formula  space group  functional  gap slope with pressure [meV/GPa]  calculated gap slope with log volume [eV]  calculated least direct gap slope with log volume [eV]  hydrostatic bulk modulus [GPa]  observed
vaterite-type YBO3  C2/c  r2SCAN  28.2  -4.90  -4.98  174  bulk modulus 164 GPa (monoclinic pseudo-vaterite, high-pressure powder XRD)
MgPt3O6  Cmmm  r2SCAN  13.0  -2.74  -2.80  211  -